compound; space group; system; method; remark; result; experimental value
Cd5 Hg1 S2 Te4; No. 156; arsenic on the tellurium site (As_Te) (site 4 of 4), 1/12 substitution; PBEsol+D3(BJ); doubtful; "net μ_spin per cell 0.164 Bohr magnetons; maximum spin magnetic moment on a single atom 0.032 Bohr magnetons"; -
Hf6 In2 Pd1; No. 189; neutral interstitial hydrogen atom (Hᵢ), 27 atoms per supercell, pure elements as reference; r2SCAN; -; formation enthalpy -0.8 eV; -
Co2 S25; No. 1; two solute atoms far from each other; TASK; doubtful: the moment doesn't fit the electron count, so bands are partly filled on this k-mesh; "net μ_spin per cell 2.17 Bohr magnetons; maximum spin magnetic moment on a single atom 1.935 Bohr magnetons"; -
Ba1 Ga2 Ir1; No. 194; neutral native iridium interstitial (Irᵢ), 32 atoms per supercell, pure elements as reference; HSE06; doubtful: it includes the strain energy of another functional's geometry; formation enthalpy 0.9 eV; -
S2 Zr1(001) slab; No. 227; slab thickness = 7.7 Å; HSE06; -; calculated energy band gap 1.4 eV; bulk S2 Zr1 (1T octahedral layered, P-3m1): band gap 1.68 eV
Sn7Ge3Si4; P1; neutral Si vacancy (site 1 of 4), 42-atom cell; HSE06; doubtful: a label or description may not fit the structure that was computed; electronic DOS in a window of about ±0.4 eV centered on the Fermi energy 0.175 states/eV per atom; -
CoNiSi2; P21; (100) surface, 8.8 Å film; LDA; -; electronic DOS in a window of about ±0.2 eV centered on the Fermi energy 0.656 states/eV per atom; -
La3Bi2Te; P-3m1; (11-20) surface, 6.9 Å film; LDA; -; calculated energy band gap 0.0 eV; -
Ag1 Pt1 Y2; No. 123; -; PBEsol; -; "elastic stiffness coefficient c33 118.5 GPa; elastic stiffness coefficient c44 36.82 GPa; νH 0.351; polycrystalline longitudinal sound velocity 3.852 km/s; shear sound speed (polycrystalline) 1.846 km/s; Debye temperature ΘD from the average sound velocity 221.5 K"; -
F1 Ga1 S1; No. 156; nanosheet, number of layers: 1; r2SCAN+D3(BJ); -; cleaving energy 0.5 J m-2; -
Hf2 Se6 Sn1; -; vanadium on the tin site in a sheet, 1/4 substitution; r2SCAN+rVV10; -; valence band maximum below the vacuum level 6.1 eV; -
Br6 Li2 Mn1 Tl1(100) slab; No. 2; slab thickness = 5.2 Å; PBEsol+DMFT; doubtful: the cells may differ in a second way, such as a distortion that only some of them made, so their differences needn't come from the stated change; calculated energy band gap 0.5 eV; -
grossite CaAl₄O₇; -; -; HSE06; -; "calculated largest Eg near the Fermi energy 5.818 eV; calculated energy gap between occupied and unoccupied states 5.818 eV"; -
Cd8 S2 Se5 Te1; No. 8; nitrogen on the sulfur site (N_S) (site 2 of 2), 1/4 substitution; HSE06; -; "calculated largest Eg near the Fermi energy 1.143 eV; calculated energy gap between occupied and unoccupied states 0.000 eV"; -
Ag4 Cd2 Ge1 S8 Sn1; No. 6; -; r2SCAN; -; "harmonic mean of the directional hole effective masses 0.458 m₀; mixing energy relative to Ag₂CdGeS₄ and Ag₂CdSnS₄ in the Pmn21 structure 1.876 meV per atom"; -
FePd8; I4/mmm; -; PBEsol; -; "a-axis length 8.187 Å; c 3.840 Å"; -
Fe1 Rh1 Ta1 Zn1(110) slab; No. 216; slab thickness = 8.5 Å; PBEsol; -; WF 4.7 eV; -
S4 Se3 Te1 Zn8; No. 156; bromine on the sulfur site (Br_S) (site 3 of 4), 1/12 substitution; PBEsol; -; substitutional energy 1.6 eV; -
Bi1 In2 Ni1 Pd1; No. 156; neutral missing bismuth atom (v_Bi), periodic cell with 30 atoms; PBEsol; -; electronic DOS in a window of about ±0.4 eV centered on the Fermi energy 0.477 states/eV per atom; -
Ba2 Ca1 In2 Sb4(010) slab; No. 12; slab thickness = 10.2 Å; N12; doubtful: it includes the strain energy of another functional's geometry; E_surf 0.5 J m-2; -
Fe3 Ru1 Ta2; No. 194; neutral antisite tantalum on the ruthenium sublattice (Ta_Ru), periodic cell with 36 atoms; r2SCAN+rVV10; -; "electronic DOS in a window of about ±0.4 eV centered on the Fermi energy 0.930 states/eV per atom; DOS spin polarization near EF 3.19 %; maximum spin magnetic moment on a single atom 2.522 Bohr magnetons"; -
Fe2P-type Pt₂Ge; No. 189; palladium on the platinum site (Pd_Pt) (10-fold site), 8.33% Pd doping; PBEsol; -; "a-axis length 6.767 Å; c 3.449 Å; ⟨dNN⟩ (dopant site, 10-fold coordination) 2.715 Å; ΔV/V (per-atom volumes) -0.412 %"; -
Bi2 F8 Ni1; -; nanosheet; BEEF-vdW; -; CBM depth below vacuum 6.4 eV; -
Au1 Br2 Na1; No. 166; -; PBEsol; -; electron band mass 0.43 m₀; -